DFT results

r2SCAN+U predicts that Ni₂Co₂O₅ in C2/m has a theoretical band gap of 0.81 eV.
r2SCAN+rVV10 predicts that ZrSbSe₂ in P3̄m1 has a volume of 27.6 Å³/atom.
r²SCAN predicts that Mn₅FeC₃ in P2₁ has a theoretical band gap of 0.00 eV.
r2SCAN+rVV10 predicts that YBiAl3Se5 in P-31m has a formation energy of -1.04 eV/atom.
r2SCAN+rVV10 gives boron carbide in R3̄m a density of 1.12 g/cm³, a cohesive energy of 5.46 eV/atom and a states at Fermi level of 0.211 per eV per atom. In experiments on B4C (rhombohedral, R-3m), the density is 2.5 g/cm³ and the cohesive energy is 6.36 eV per atom (atomization energy from thermochemical data at 298 K).
r2SCAN+rVV10 predicts that Eu₈Cl₁₅F in P2₁/m (remark: the magnetic order is undecided) has a magnetic moment of 2.33 μB/atom.
HSE06 gives A-site-ordered perovskite CeCu₃Cr₄O₁₂ a volume of 9.6 Å³/atom.
r2SCAN+rVV10 predicts that KGdGeTe₄ in P2₁ has a density of 5.30 g/cm³ and a cohesive energy of 3.68 eV/atom.
r²SCAN predicts that Sc₂NiIn₂Sn₄ in Cmmm has a density of 7.10 g/cm³, an energy above competing phases of 8 meV/atom, a cohesive energy of 3.77 eV/atom and a states at Fermi level of 0.437 per eV per atom.
r2SCAN+U predicts that potassium chromium trifluoride in P3₁21 has a volume of 14.6 Å³/atom. As measured, KCrF3 (I4/mcm) has a volume of 14.69 Å³/atom (diffraction).
r²SCAN gives antiperovskite Rb₃OBr a magnetic moment of 0.00 μB/atom.
r2SCAN+U predicts that Cs3FeO5 in I4/mcm has a formation energy of -1.28 eV/atom.